r2SCAN meta-GGA gives tetragonal Ir<sub>3</sub>Ru [I4/mmm] a bulk modulus of 370 GPa. Experimentally, Ir0.75Ru0.25 (alloy, Fm-3m) has a bulk modulus of 332 GPa (X-ray diffraction in a diamond anvil cell).

r2SCAN meta-GGA gives triclinic FeMn<sub>3</sub> [P1] a formation energy of 0.10 eV/atom.

r2SCAN+rVV10 predicts that monoclinic Sc<sub>2</sub>GeO<sub>5</sub> [C2/c] has a density of 4.08 g/cm³, an energy above competing phases of 57 meV/atom and a cohesive energy of 6.47 eV/atom.

HSE06 hybrid DFT gives Cu2BeGeSe4 [I-4] a calculated least direct gap of 1.45 eV and a calculated band gap with spin-orbit coupling of 1.31 eV.

r2SCAN meta-GGA predicts that rhombohedral Hf<sub>2</sub>CN [R-3m] has a density of 13.20 g/cm³, an energy above competing phases of 9 meV/atom, a cohesive energy of 7.90 eV/atom and a states at Fermi level of 0.22 per eV per atom.

the study of adsorption in HSE06+D4 (starting from r2SCAN+rVV10's structures) predicts that the cubic ordered InAs<sub>0.875</sub>P<sub>0.125</sub>(110) surface [F-43m] (remark: on one of two sides that nearly tie) has an adsorption energy of O by HSE06+D4 of 0.95 eV, an adsorption energy of S by HSE06+D4 of 0.13 eV and an adsorption energy of O less that of S by HSE06+D4 of 0.829 eV.

r2SCAN+rVV10 predicts that the chalcopyrite cadmium germanium phosphide(103) surface [I-42d] has a surface energy of 0.92 J/m2.

DD-RSH-CAM with spin-orbit coupling predicts that rhombohedral GaInAsP [R3m] has a calculated band gap of 0.57 eV.

r2SCAN meta-GGA gives the monoclinic MoGeAs(20-3) surface [C2/m] a work function of 4.78 eV.

r2SCANh gives rhombohedral MnCs<sub>4</sub>F<sub>6</sub> [R-3c] a volume of 22.8 Å³/atom.

r2SCAN meta-GGA predicts that orthorhombic Al<sub>2</sub>CoY [Cmcm] has a root-mean-square Fermi velocity of 3.46 10⁵ m/s.

HSE06 hybrid DFT predicts that monoclinic BiAg<sub>3</sub>Se<sub>4</sub> [P2/c] has a calculated band gap of 0.27 eV.

r2SCAN meta-GGA predicts that the (031) surface of Pd8Ga2Te [Imma] has a work function of 4.75 eV.

r2SCAN+rVV10 gives Sc9Sb5O5 [P4/n] a magnetic moment of 0.00 μB/atom.

r2SCAN meta-GGA predicts that chalcopyrite BeSiAs<sub>2</sub> [I-42d] has a bulk modulus of 84 GPa.

r2SCAN meta-GGA predicts that RbNi2Al9 [P6/mmm] has a mean energy of a set of vacancies of 0.94 eV.